First-principles data

Cu₃VS₃Se [#160] (under uniaxial strain of +1.5% in the [112̄0] direction, other dimensions fixed) was studied in r2SCAN, where its mean distance to the nearest neighbour equals 2.249 Å, its shortest distance from Cu to its first shell of neighbours equals 2.279 Å and its longest distance from Cu to its first shell of neighbours equals 2.755 Å.
PdAu₂In [#123] was studied in PBEsol (remark: without LO-TO splitting), where its highest zone-center phonon equals 165 cm⁻¹.
Within PBEsol, MgZn₃SSe₃ [#156] (remark: without LO-TO splitting) is found to have a highest zone-center phonon of 334 cm⁻¹.
AuInTe₂ [#115] was studied in PBEsol, where its elastic constant C44 equals 21.72 GPa, its Poisson's ratio (Hill average) equals 0.364, its longitudinal speed of sound in a polycrystal equals 3.127 km/s, its transverse speed of sound in a polycrystal equals 1.445 km/s and its elastic Debye temperature equals 151.6 K.
L10 AuCu [#123] (+2% uniaxial strain parallel to [100]) was studied in r2SCAN, where its lattice constant c equals 3.626 Å, its density equals 14.88 g/cm³, its mean distance to the nearest neighbour equals 2.701 Å, its shortest distance from Au to its first shell of neighbours equals 2.701 Å, its longest distance from Au to its first shell of neighbours equals 2.864 Å and its mean transverse strain equals -0.968 %. Measurements on unstrained AuCu (tetra-auricupride, P4/mmm) find a density of 15.03 g/cm³. Measurements on unstrained AuCu (P4/mmm) find a = 2.8, c = 3.67 Å (X-ray diffraction).
Within r2SCAN+SOC, TaNb2Ru6Pt3 [C2/m] is found to have a volume of 14.7 Å³ per atom.
LaZrCo₂Ga₂ [#164] was studied in r2SCAN, where its formation energy equals -0.44 eV per atom.
NaLiGeF₆ [#149] was studied in HSE06, where its calculated smallest direct gap equals 9.036 eV.
Within r2SCAN, AlNbO₄ [#216] (at 2 gigapascals) is found to have a lattice constant a of 8.220 Å, a density of 2.199 g/cm³, a mean distance to the nearest neighbour of 1.748 Å, a shortest distance from Al to its first shell of neighbours of 1.732 Å, a longest distance from Al to its first shell of neighbours of 1.732 Å and a change in volume of -1.920 %.
Within DD-r2SCANH, YAgSn₂S₄ [#10] (under uniaxial strain of +2% in the [001] direction, other dimensions fixed) is found to have a calculated smallest direct gap of 1.534 eV.
Sc₄IrAu [#123] was studied in r2SCAN (remark: doubtful), where its lowest optical phonon at the zone centre (negative if imaginary) equals 50.82 cm⁻¹.
Within HSE06, KNdSe₂ [#166] is found to have a magnetic moment of 0.75 μB per atom.
Within PBEsol, WFe₃Si₂ [#123] (under uniaxial strain of +1.5% in the [100] direction, other dimensions fixed) is found to have a density of states within about 0.2 eV of the Fermi level of 0.530 states/eV per atom, an energy relative to the unstrained cell of 3.905 meV/atom and a uniaxial stress, positive in tension of 7.435 GPa.
Cu₄Si₂S₄TeSe [#8] was studied in PBEsol, where its volume equals 18.9 Å³ per atom.
Within B3LYP+SOC, HgZn₃Se₄ [#215] (constrained to the HgZn₃S₄ lattice) (remark: without LO-TO splitting) is found to have a highest zone-center phonon of 252 cm⁻¹.
Within PBEsol, Hf₂RuRh [#225] is found to have an electron-phonon coupling constant λ of 0.538 and an electrons' mean free path at 300 K of 5.093 nm.
Within HSE06+D3(BJ), 2H-WSe2 [P63/mmc] (+3% uniaxial strain along [11-20], other dimensions held) is found to have a calculated smallest direct gap of 1.734 eV. When unstrained WSe2 (P63/mmc) is measured, the smallest direct gap is 1.62 eV (300 K, piezoreflectance).
Within HISS, MoZn₃ [#25] is found to have a calculated band gap of 0.00 eV.
Na₂AuBr [#225] was studied in PET-MAD-S 1.6 (machine-learned potential), where its bulk modulus equals 23 GPa.
Within HSE06, Zr3BN [R-3] (on the lattice of Zr3CN) is found to have a calculated band gap of 0.00 eV.
Within MACE-MPA-0 (machine-learned potential), K₂SrCd₂S₄ [#12] is found to have a lowest optical phonon at the zone centre (negative if imaginary) of 43.33 cm⁻¹.
Ti₂SiSb₃ [#115] was studied in MS2, where its formation energy equals -0.42 eV per atom.
BaHfS₃ [#12] was studied in r2SCAN, where its lattice constant a equals 12.04 Å, its lattice constant b equals 6.917 Å, its lattice constant c equals 6.303 Å, its density equals 5.303 g/cm³, its mean distance to the nearest neighbour equals 2.664 Å and its β of the conventional cell equals 100.7 °.
Within PBEsol, ScAu₂Sb [#123] is found to have a lowest optical phonon at the zone centre (negative if imaginary) of 26.50 cm⁻¹.